At the hybrid DFT (HSE06) level, ordered Ta0.5Nb0.5ZrSe3Te (P3m1) (on the lattice of TaNbPt2Se6Te2) shows a calculated E_g of 0.00 eV.
At the WC level, ScTi2As (Cmcm) shows a calculated E_g of 0.00 eV.
At the AM05 level, NaGaSbH (P6_3mc) shows a calculated E_g of 0.96 eV.
According to rSCAN, Rb2AgLuF6 (Fm-3m) has a calculated E_g of 3.27 eV.
As measured, Sr2MnGe2OS6 (tetragonal, P-421m) has a band gap of 3.51 eV. At the AM05 level, Sr2MnGe2OS6 (P-421m) (spins alternating (100) planes) shows a calculated E_g of 1.59 eV.
According to DFT (LDA), CoNi7 (Fm-3m) (-0.5% biaxial strain in the (001) plane) has a calculated E_g of 0.00 eV.
Measurements on C10H4N4S4 (P21/c) find an optical gap of 2.61 eV (powder, diffuse reflectance). At the DFT (LDA) level, C10H4N4S4 (P2_1/c) shows a calculated E_g of 1.57 eV.
At the WC level, ordered Ru3Al2Si0.5Ge0.5 (C2/m) (-1% uniaxial strain along [100]) shows a calculated E_g of 0.00 eV.
Experiment gives unstrained MnAlGe (P4/nmm) a band gap of 0 eV (metallic, no gap). According to DFT-PBEsol, Cu2Sb-type MnAlGe (P4/nmm) (-1.5% biaxial strain in the (001) plane) has a calculated E_g of 0.00 eV.
In experiments on unstrained YRu3B2 (P6/mmm), the band gap is 0 eV (a metal, no gap). At the DFT-PBEsol level, YRu3B2 (P6/mmm) (on the lattice of URu3B2) shows a calculated E_g of 0.00 eV.
At the hybrid DFT (HSE06) level, SnHfWS6 (P3m1) shows a calculated E_g of 0.00 eV.
In the lab, PbTe (Fm-3m) shows a band gap of 0.29 eV (bulk). At the LC-ωPBE level, PbTe (lead monotelluride) (P6_3mc) (remark: doubtful) shows a calculated E_g of 3.61 eV.
According to hybrid DFT (HSE06), Ti4CoNi3 (P-1) (P-1 order with 38% unlike pairs) has a calculated E_g of 0.00 eV.
At the DFT (LDA) level, C6H6N4O2 (P-1) (-1% biaxial strain in the (100) plane) shows a calculated E_g of 2.23 eV.
At the HSEsol level, MgTaNi2 (P4/mmm) shows a calculated E_g of 0.00 eV.
At the rev-vdW-DF2 level, Pd5Cu3 (P4/mmm) shows a calculated E_g of 0.00 eV.
According to r2SCAN0, ordered Mg0.5Zn0.5SnAs2 (Fmm2) has a calculated E_g of 1.42 eV.
According to hybrid DFT (HSE06), Al5P2BiSb2 (R3m) has a calculated E_g of 0.63 eV.
At the r2SCAN+D3(BJ) level, In3As2Sb (P-3m1) (+2.4% uniaxial strain along [0001], other dimensions held) shows a calculated E_g of 0.00 eV.
According to r2SCAN-L, Hf2Sn3S2Se8 (P3m1) has a calculated E_g of 0.80 eV.
At the DFT (r2SCAN) level, LaLuCu2O6 (R32) (at 12 GPa) shows a calculated E_g of 0.00 eV.
As measured, Au2Pb (Fd-3m) has a band gap of 0 eV (a metal, no gap). At the WC level, Au2Pb (Fm-3m) shows a calculated E_g of 0.00 eV.
According to DFT (r2SCAN), AgCd2AlS4 (Ama2) has a calculated E_g of 1.36 eV.
At the evGW@r2SCAN level, KAlSe2 (I-42d) (at 2 GPa) shows a calculated E_g of 4.92 eV.
In the lab, unstrained HgTe (F-43m) shows a band gap of 0 eV (a semimetal, at an unstated temperature). According to HSE03, HgTe (P3221) (-3.6% uniaxial strain along [0001]) has a calculated E_g of 1.14 eV.
At the DFT (r2SCAN) level, V3PbC (Cmcm) shows a calculated E_g of 0.00 eV.
According to DFT (r2SCAN), Sr3RuFe2O9 (P-3m1) (+0.5% biaxial strain in the (11-20) plane) has a calculated E_g of 0.00 eV.
According to DFT (LDA), Ti3ZnIn2 (P4/mmm) has a calculated E_g of 0.00 eV.
According to DFT-PBEsol, MgAg2GeSe4 (C2) has a calculated E_g of 0.40 eV.
According to DFT-PBEsol, HfNb3Si2Ge2 (Pm) has a calculated E_g of 0.00 eV.
According to hybrid DFT (HSE06), Bi2WO6 (bismuth tungsten oxide) (Aea2) has a calculated E_g of 3.55 eV.
Experimentally, unstrained ZnGeAs2 (chalcopyrite, I-42d) has a band gap of 1.15 eV (300 K). At the hybrid DFT (HSE06) level, chalcopyrite zinc germanium diarsenide (+3% biaxial strain in the (100) plane) shows a calculated E_g of 0.63 eV.